Calculated properties

Formula, Symmetry, Case, experiment, Functional, Remark, Result
NbWTe₄, -, "isolated sheet, biaxially strained in plane by +1%", -, DFT (r2SCAN), "doubtful: the average over energy may be far from the value at the Fermi level itself, and can even change the other way", density of states within about 0.2 eV of the Fermi energy 0.584 states/eV per atom
TiWAl₂Co₂, C222₁, -, -, PET-OMat-S (machine-learned potential), -, average volume per atom 13 Å^3/atom
Cd₃Se₃O₁₀, P2₁, -1.5% (010) biaxial strain, "unstrained Cd3Se3O10 (P21): volume = 14.24 Å³/atom (293 K, diffraction)", DFT-PBEsol, -, average volume per atom 14 Å^3/atom
Nb₂Mo₄IrPt, Pm, "[010] axis strained by +1.6%, remaining dimensions unchanged", -, PET-OMAD-S (machine-learned potential), -, strain energy per atom 5.116 meV/atom; longitudinal stress in uniaxial tension (+) or compression (−) 6.447 GPa